Simulation summary

periclase (MgO)
functional: r²SCAN+D4
volume: 9 Å³ per atom
experimental value: volume 9.35 Å³/atom (300 K, diffraction)

NiCu2Al [F-43m]
functional: r2SCAN
volume: 12 Å³ per atom

rhombohedral GeTe
functional: r2SCAN
volume: 28 Å³ per atom
experimental value: GeTe (Fm-3m): volume 27.27 Å³/atom (diffraction)

zincblende GaAs [#216], +1.5% biaxial strain in the (111) plane
functional: GFN1-xTB (tight binding)
volume: 25 Å³ per atom
experimental value: unstrained GaAs (F-43m): volume 22.59 Å³/atom (diffraction)

half-Heusler TiNiGe [#216], at 6 GPa
functional: LDA
volume: 14 Å³ per atom

alpha-Mg, at 6 GPa
functional: PET-OMAD-S (machine-learned potential)
volume: 20 Å³ per atom
experimental value: Mg (P63/mmc) at ambient pressure: volume 23.79 Å³/atom (diffraction)

fluorite-type AuGa2, at 5 GPa
functional: r2SCAN
volume: 18 Å³ per atom
experimental value: AuGa2 (Fm-3m) at ambient pressure: volume 18.57 Å³/atom (diffraction)

rocksalt CaSe, at 2 GPa
functional: PBEsol
volume: 24 Å³ per atom

BeZnS2 [#115]
functional: PBE
volume: 17 Å³ per atom

LaCuSe2 [#166]
functional: SevenNet-l3i5 (machine-learned potential)
volume: 34 Å³ per atom
experimental value: LaCuSe2 (P21/c): volume 23.06 Å³/atom (diffraction)

GaAlN2 [#160], -0.8% biaxial strain in the (0001) plane
functional: PET-MAD-S 1.6 (machine-learned potential)
volume: 11 Å³ per atom

KLaS2 [#166], +4.5% biaxial strain in the (0001) plane
functional: PBEsol
volume: 30 Å³ per atom
experimental value: unstrained KLaS2 (R-3m): volume 28.79 Å³/atom (300 K, diffraction)

BaAu2 [#191], +1% biaxial strain in the (10-10) plane
functional: PBEsol
volume: 27 Å³ per atom
experimental value: unstrained BaAu2 (P6/mmm): volume 27.44 Å³/atom (diffraction)

CsLuS2 [#166]
functional: r2SCAN
volume: 28 Å³ per atom

stishovite (SiO2) [P42/mnm], -2.4% uniaxial strain along [110]
functional: BKS (force field)
volume: 8 Å³ per atom
experimental value: unstrained SiO2 (P42/mnm): volume 7.75 Å³/atom (diffraction)

CuAl3 [#123]
functional: PBE
volume: 15 Å³ per atom